Calculated properties

Calculations on orthorhombic BeAl₂GeO₆ in Pna2₁ (treated as non-magnetic) with DFT-HSE06 yield a calculated least direct gap of 6.51 eV and a density of 4.53 g/cm³.
Calculations on rhombohedral MnZrO₃ in R3̄ with r2SCAN+U yield a calculated least direct gap of 3.70 eV.
With r2SCAN+rVV10, we obtain for YInHfTe5 in Pm a calculated least direct gap of 0.61 eV.
Calculations on cubic AsP in P2₁3 with DFT-HSE06 yield a calculated least direct gap of 1.76 eV. When AsP (alloy, Cmce) is measured, the band gap is 0.23 eV (FTIR absorption).
With DFT-HSE06, we obtain for orthorhombic Mn₆As₂Te₃ in Cmme a calculated least direct gap of 1.68 eV.
With DFT-HSE06, we obtain for tetragonal MgZn₃O₄ in I4̄2m a calculated least direct gap of 3.08 eV. Experiment gives Mg0.25Zn0.75O (alloy, wurtzite, P63mc) a band gap of 3.8 eV (film, 300 K, optical absorption).
Calculations on orthorhombic NaTcO(AsO₄) in Pnma with DFT-HSE06 yield a calculated least direct gap of 2.92 eV.
Calculations on monoclinic Cs₅Ge₂TeS₆ in P2₁/c with DFT-HSE06 yield a calculated least direct gap of 2.18 eV.